- rhombohedral AgNaSn2I6 (No. 146): PBEsol average volume per atom 37 Å^3/atom
- rhombohedral Sr2PtPd3 (No. 166): HSE06 average volume per atom 20 Å^3/atom
- wurtzite GaP (P63mc), +2.4% biaxial strain in the (10-10) plane: GFN1-xTB (tight binding) average volume per atom 23 Å^3/atom [experimental value: unstrained GaP (F-43m): volume = 20.24 Å³/atom (diffraction)]
- Ba3SrNb2O9 (P-3m1), +3% uniaxial strain along [11-20]: PBEsol average volume per atom 16 Å^3/atom [experimental value: unstrained Ba3SrNb2O9 (P63/mmc): volume = 16.33 Å³/atom (diffraction)]